{"compound": "MgCNi3", "space_group": "R-3m", "system": "B substituting for C, 1 in 7", "method": "DFT-r2SCAN", "remark": "doubtful", "density of states N(E) averaged over approximately EF ± 0.4 eV [states/eV per atom]": 0.646}
{"compound": "B1 sodium bromide", "system": "(110) surface, film 16.7 angstroms in thickness", "method": "DFT-r2SCAN", "IP [eV]": 6.25}
{"compound": "HfPtSSe3", "space_group": "Pm, no. 6", "system": "2D slab, number of layers: 2", "method": "DFT-HSE06", "remark": "doubtful", "IP [eV]": 5.62}
{"compound": "MgZnSe2", "space_group": "P63mc", "system": "(10-10) surface, 10.8 Å film", "method": "PBE0@PBE", "IP [eV]": 6.86}
{"compound": "TaP (tantalum monophosphide)", "space_group": "I41md, no. 109", "method": "PW91", "computed band gap [eV]": 0.00, "experiment": "band gap = 0 eV (metallic, no gap)"}
{"compound": "VOCl (vanadium oxymonochloride)", "space_group": "Pmmn, no. 59", "system": "Ar_{i} (q = 0) center, biaxially strained by +1.5% in the (001) plane, cell of 24 atoms", "method": "rVV10", "maximum displacement of a host atom from its unrelaxed position [angstrom]": 0.850}
{"compound": "Ni2Ge3", "space_group": "P-3m1, no. 164", "system": "(10-10) surface, film 7.0 angstroms in thickness", "method": "DFT-PBE", "work function φ [eV]": 4.42}
{"compound": "TaSnS4", "space_group": "P2/m, no. 10", "system": "2D slab, number of layers: 2", "method": "PBE+D3(BJ)", "work function φ [eV]": 5.55}
{"compound": "WMoN2", "space_group": "P3m1", "system": "(11-20) surface, 4.4 Å film", "method": "DFT-PBEsol", "density of states N(E) averaged over approximately EF ± 0.2 eV [states/eV per atom]": 0.456}
{"compound": "Li3Al2", "space_group": "R-3m, no. 166", "system": "(0001) surface, film 14.1 angstroms in thickness", "method": "DFT-r2SCAN", "density of states N(E) averaged over approximately EF ± 0.2 eV [states/eV per atom]": 0.444}
{"compound": "α-Ga2O3", "space_group": "R-3c", "method": "revPBE", "computed band gap [eV]": 2.41, "experiment": "band gap = 5.1 eV (α, corundum)"}
{"compound": "La2YNbO7", "space_group": "Ama2, no. 40", "method": "DFT (LDA)", "remark": "doubtful: the cell and its end members may not have kept one structure", "mixing energy relative to La3NbO7 and Y3NbO7 in the Cmcm structure [meV per atom]": -14.52}